First-principles data

PbSn4Se5 [I4/mmm] ((001) in-plane biaxial strain of +2.4%, no out-of-plane cell relaxation) was studied in PBE (remark: doubtful), where its E(ε) − E(0) equals 12.28 meV/atom.
Within PBE, YBi2O4Cl [P4/mmm] (+2.25% [001] uniaxial strain, lateral dimensions fixed) is found to have an E(ε) − E(0) of 1.624 meV/atom and a uniaxial stress (+ tensile, − compressive) of 1.615 GPa.
Within PBEsol, CdSnSbBi [R3m] (+0.75% (0001) biaxial strain) is found to have a strain along the (0001) plane normal of -0.668 %.
Within PBE, LuSnPBr [R3m] (-1.5% [0001] uniaxial strain) is found to have a density of states N(E) averaged over approximately EF ± 0.2 eV of 0.590 states/eV per atom and an average Fermi velocity of 2.530 10⁵ m/s.
ReFePtNi [Pmmm] (on the lattice of MnFePtNi) was studied in PBE, where its density of states N(E) averaged over approximately EF ± 0.2 eV equals 1.495 states/eV per atom, its spin polarisation of the electronic states near the Fermi level equals -2.78 % and its maximum site-projected spin moment equals 2.195 Bohr magnetons.
NaBr2Cl [P4/mmm] was studied in PET-MAD-S 1.6 (machine-learned potential), where its elastic stiffness constant C11 equals 31.16 GPa, its elastic stiffness constant C12 equals 8.59 GPa, its elastic stiffness constant C13 equals 0.59 GPa, its elastic stiffness constant C33 equals 59.45 GPa and its elastic stiffness constant C44 equals -2.73 GPa.
Within PBE+U, Ba3Ir2CrO9 [P63/mmc] is found to have an a of 5.769 Å and a unit cell dimension c of 14.42 Å.
TiRuO3 [R3c] (-2% (0001) biaxial strain) was studied in r2SCAN, where its calculated band gap equals 0.5 eV.
Pb5STe4 [I4/mmm] (pressurized to 4.5 GPa) was studied in HSEsol, where its calculated band gap equals 0.3 eV.
Cu4TiS4 [I-42m] (-4.5% (001) biaxial strain) was studied in HSE06, where its calculated band gap equals 2.3 eV.
Within PBE, Sc2Mn2N3Cl3 [P-6m2] is found to have a magnetic moment of 0.7 μ_B/atom.
InS [P63/mmc] (initial space group P63/mmc) was studied in optB86b-vdW, where its calculated min. direct gap equals 0.747 eV. Experimentally, InS (Pnnm) has a smallest direct gap of 2.44 eV (single crystal, 300 K, optical measurements).
LuNbO4 [P2/c] (-0.75% (001) biaxial strain) was studied in r2SCAN, where its E(ε) − E(0) equals 1.428 meV/atom and its average in-plane stress (tensile positive) equals -2.104 GPa.
Bi2OTe2 [P4/nmm] was studied in HSE06@PBE, where its calculated min. direct gap equals 1.032 eV.
Within PBEsol, HfMoNbN3 [Imm2] is found to have a mean atomic volume of 11 Å³ per atom.
Within SevenNet-l3i5 (machine-learned potential), TiTaCSi [R3m] (at 1.5 GPa) is found to have a mean atomic volume of 13 Å³ per atom.
Li2BiNbO6 [R3] (+1.5% [0001] uniaxial strain, lateral dimensions fixed) was studied in PBEsol, where its E(ε) − E(0) equals 1.387 meV/atom and its uniaxial stress (+ tensile, − compressive) equals 3.271 GPa.
Within GFN1-xTB (tight binding), GaB4N3P2 [R3m] is found to have an electron band mass of 0.48 mₑ.
Within PBE, Au3Al [Pm-3m] is found to have a ΔHf of -0.2 eV atom⁻¹.
Within PET-MAD-S 1.6+D3(BJ) (machine-learned potential), MoWS4 [P-6m2] (+1% (0001) biaxial strain) is found to have a wavenumber of the lowest-lying optical phonon at the Brillouin zone centre (negative if imaginary) of 33.86 cm⁻¹.
Within RPBE, 3C-SiC [F-43m] (+2.4% uniaxial strain along [001], other dimensions held) is found to have a wavenumber of the lowest-lying optical phonon at the Brillouin zone centre (negative if imaginary) of 746.4 cm⁻¹.
Ta3SiGe4 [P-43m] was studied in PBE, where its ΔHf equals 0.9 eV atom⁻¹.
Y2ScAlO6 [P-6m2] (+1% biaxial strain in the (0001) plane) was studied in PBEsol (remark: without LO-TO splitting), where its top zone-centre optical mode equals 836 cm⁻¹.
Within PET-OMat-S+D3(BJ) (machine-learned potential), In8N5P3 [P3m1] (-1.5% (0001) biaxial strain) is found to have an E(ε) − E(0) of 3.946 meV/atom and an average in-plane stress (tensile positive) of -2.256 GPa.
Within PBEsol, TaNbV2Si4 [Pmmm] (at 2.5 GPa) is found to have an a of 3.380 Å, a unit-cell parameter b of 4.423 Å, a unit cell dimension c of 7.470 Å, a density of 7.256 g/cm³, a mean nearest-neighbour distance of 2.480 Å and an average of the 12 shortest interatomic distances from the V site of 2.683 Å.
Within PBEsol, Fe3Li3Se4 [Cm] (-3% (001) biaxial strain) is found to have a density of states N(E) averaged over approximately EF ± 0.2 eV of 0.790 states/eV per atom, a spin polarisation of the electronic states near the Fermi level of -8.71 %, a maximum site-projected spin moment of 2.672 Bohr magnetons, an E(ε) − E(0) of 8.052 meV/atom and an average in-plane stress (tensile positive) of -2.486 GPa.
Within MACE-MPA-0+D3(BJ) (machine-learned potential), In4Te2SeS [Pm] is found to have a wavenumber of the lowest-lying optical phonon at the Brillouin zone centre (negative if imaginary) of 37.10 cm⁻¹.
Within PET-OMat-S (machine-learned potential), TaNbC2 [P-6m2] (+1.2% biaxial strain in the (11-20) plane) is found to have a mean atomic volume of 12 Å³ per atom.
PTaO4 [Cmmm] was studied in RPBE (remark: doubtful: it includes the strain energy of another functional's geometry), where its ΔHf equals -1.7 eV atom⁻¹.
gamma-Sn3N4 (pressurized to 12 GPa) was studied in PBE, where its calculated band gap equals 0.8 eV. Measurements on Sn3N4 (γ, spinel, Fd-3m) at ambient pressure find a band gap of 1.55 eV.
Within PBEsol, PbMg2Se3 [P-3m1] is found to have a mean atomic volume of 23 Å³ per atom.
AgPS2 [R-3] was studied in PBE, where its calculated min. direct gap equals 1.694 eV.